Computed values

monoclinic ThBi24Pb3Te20Se5S3 [Cm]; DFT-r2SCAN; atomic volume: 34 Å3/atom
KAg2PS4 [I-42m]; DFT-HSE06; atomic volume: 23 Å3/atom [observed: volume 22.56 Å³/atom (diffraction)]
trigonal Ga2SeS [P321]; optB86b-vdW; atomic volume: 24 Å3/atom
cubic Sc5CuS8 [F-43m]; DFT-r2SCAN; atomic volume: 21 Å3/atom
tetragonal Ni16Mg15CuO32 [I4/mmm]; r2SCAN+U; atomic volume: 9 Å3/atom
trigonal Hf9Bi6Te16 [P3]; r2SCAN+rVV10; atomic volume: 32 Å3/atom
trigonal Zn4MgS5 [P3m1]; DFT-r2SCAN; atomic volume: 20 Å3/atom
rhombohedral SnGeTe2 [R3m]; r2SCAN+rVV10; atomic volume: 30 Å3/atom
cubic Sc3SbTe3 [Pm-3m]; r2SCAN+rVV10; atomic volume: 28 Å3/atom
orthorhombic FeRbO3 [Pnma]; DFT-r2SCAN; atomic volume: 17 Å3/atom
trigonal VTlTeO6 [P-31c]; DFT-r2SCAN; atomic volume: 15 Å3/atom
cubic InNi4Nd [F-43m]; DFT-r2SCAN; atomic volume: 15 Å3/atom
Nb2BS2 [R-3m]; r2SCAN+rVV10; atomic volume: 16 Å3/atom
monoclinic InSbO4 [P21/c]; r2SCAN+rVV10; atomic volume: 12 Å3/atom
tetragonal NbNa3Se4 [P-421c]; r2SCAN+rVV10; atomic volume: 25 Å3/atom
tetragonal Zn3HgTe4 [I-42m]; DFT-r2SCAN; atomic volume: 30 Å3/atom